Computed values

[DFT-HSE06] RuPd₅GeSi₂ (No. 38): formation energy from the elements = -0.68 eV atom⁻¹
[DFT-PBEsol] Au₈Al intermetallic (No. 139) (remark: doubtful): average DOS within approximately ±0.2 eV of the Fermi level = 0.336 states/eV per atom
[DFT-PBEsol] Mg₂Zn₃Se₃S₂ (No. 8): static dielectric constant κ = 8.7
[TASK] Mg3Ge2CN6 (C2/m): CBM effective mass = 0.55 m_0
[OFR2] GeO (germanium monoxide) (No. 225): mean atomic volume = 13.0 A^3/atom
[HISS] RbCO3 (R-3c): shear modulus (VRH average) = 4.72 GPa, Hill-averaged Young's modulus = 12.78 GPa, elastic stiffness c11 = 26.33 GPa, elastic stiffness c12 = 11.50 GPa, elastic stiffness c13 = 12.03 GPa, elastic stiffness c33 = 14.33 GPa
[DD-r²SCANH] AgSc₂AsSe₂ (No. 119), under uniaxial strain of +1% in the [100] direction: computed electronic band gap = 2.13 eV
[DFT-HSE06] indium bismuth antimonide (In₄BiSb₃) (No. 107), at 2 GPa: mean atomic volume = 27.8 A^3/atom
[TM] indium aluminum molybdenum oxide (InAlMo₂O₈) (No. 164): mean atomic volume = 15.7 A^3/atom
[DFT-r2SCAN] Ba₂PbGeO₆ (No. 4): S-wave velocity of the polycrystalline material = 2.075 km/s, Debye temperature derived from elastic moduli = 261.8 K
[DFT-r2SCAN] NiAg4Sn (C2/m), on the lattice of PdAg4Sn: average DOS within approximately ±0.2 eV of the Fermi level = 0.421 states/eV per atom
[DFT-PBEsol] Ta₂SiB (No. 194), at the lattice parameters of Ta₂GaB: computed electronic band gap = 0.00 eV
[DFT (LDA)] lithium yttrium palladium germanide (LiYPdGe) (No. 216) (remark: without LO-TO splitting): highest phonon wavenumber at q = 0 (without LO–TO splitting) = 350 1/cm
[DFT (LDA)] tin silicide (Sn₂Si₃) (No. 166): formation energy from the elements = 0.13 eV atom⁻¹
[PET-MAD-S 1.6 (machine-learned potential)] calcium magnesium sulfide (CaMgS₂) (No. 63): energy relative to the R3̄m phase = 72.02 meV per atom
[HISS] RuRh₃Al₄ intermetallic (No. 123), at the lattice parameters of RuCo₃Al₄ (remark: without LO-TO splitting): highest phonon wavenumber at q = 0 (without LO–TO splitting) = 515 1/cm
[DFT-PBEsol] BiSb₃O₆ (No. 7): mean high-frequency relative permittivity = 5.667, isotropically averaged refractive index n(λ → ∞) = 2.381
[EAM (force field)] NiAuCu2 (R3m): mean atomic volume = 13.3 A^3/atom
[DFT (LDA)] hexagonal close-packed ruthenium, uniaxially strained by +3% along [0001], zero transverse strain (remark: doubtful): elastic strain energy = 25.09 meV per atom
[B3LYP] Al₂NP (No. 31), at 12 GPa: computed smallest valence-to-conduction band gap at the same k-point = 1.733 eV
[DFT-HSE06] BaNi2Si2 (C2/m): computed electronic band gap = 0.00 eV
[rSCAN] NaBrF₂ (No. 194), under uniaxial strain of -1% in the [0001] direction: computed electronic band gap = 1.90 eV
[MACE-MPA-0 (machine-learned potential)] strontium cadmium oxide (Sr₂CdO₃) (No. 71): mean atomic volume = 16.9 A^3/atom
[DFT-PBEsol] KLaTi2O6 (C2/m), -2% uniaxial strain along [010]: elastic strain energy = 3.190 meV per atom, stress along the uniaxial loading direction (positive for tension) = -3.079 GPa
[HSE12] CaTe (calcium telluride) (No. 194): computed electronic band gap = 2.73 eV [measured: CaTe (Fm-3m): optical gap 4.1 eV]
[DFT-HSE06] Cd₄Zn₂Se₃STe₂ (No. 5): ρ_calc = 5.417 g/cc, average distance from each atom to its closest neighbor = 2.571 angstrom, lattice parameter along the a axis = 6.079 angstrom, b-axis length = 18.33 angstrom, lattice parameter c = 6.078 angstrom, lattice angle β of the conventional cell = 90.20 deg
[DFT-PBEsol] MgYCu2 (Fm-3m): mean atomic volume = 17.7 A^3/atom
[DFT-HSE06] RbCd₄P₂As (No. 166), biaxial ε_∥ = +0.5%, (0001) plane: computed electronic band gap = 0.53 eV
[B3LYP] CsRbHgO2 (I4mm): computed electronic band gap = 3.83 eV
[MS1] copper platinum fluoride (CuPtF₆) (No. 148), under uniaxial strain of -2% in the [0001] direction: magnetization M = 0.12 Bohr magnetons per atom
[MACE-MPA-0 (machine-learned potential)] strontium ruthenium oxide (SrRu₂O₆) (No. 162): formation energy from the elements = -1.60 eV atom⁻¹
[optB86b-vdW] SrZnInGa₂ intermetallic (No. 44): average DOS within approximately ±0.2 eV of the Fermi level = 0.282 states/eV per atom